## PbSn3O8 (P3221)
HSE results
calculated band gap: 3.03 eV

## Cu2ZnGeSe2S2 (Pmn21), gap: HSE06, wavelength: 589, thickness: 500
r²SCAN results
calculated Kane energy of the transition across the least direct gap: 1.15 eV

## AgScSe2 (P-3m1), (10-12) face
r²SCAN results
ionization energy: 5.72 eV

## AuIn3O6 (C2/m)
r2SCAN+rVV10 results
volume: 14.1 Å³/atom

## LiV4O10 (P1)
Boltzmann equation in r2SCAN+U results
share of the lattice thermal conductivity that is tunnelling between modes at 300 K by the Boltzmann equation in r2SCAN+U: 28.82 %
mean width of the phonons, as a share of their frequency, at 300 K by the Boltzmann equation in r2SCAN+U: 6.43 %

## chalcopyrite NaPN2 (I-42d)
a model fitted to full electron-phonon transport (PBEsol, on bands fitted to HSE06's) results
best power factor with holes, as a mean over directions, by a model fitted to full matrix elements: 17 μW/(cm K²)

## TiSn2O4 (P42/mbc)
r²SCAN results
calculated band gap: 1.23 eV
expt.: band gap = 1.5 eV (powder, surface photovoltage spectroscopy)

## Co(IO3)2 (P21)
r2SCAN+U results
formation energy: -0.64 eV/atom
expt.: Co(IO3)2 (phase not stated): formation enthalpy = -520.2 kJ/mol, or -0.5991 eV/atom (298.15 K)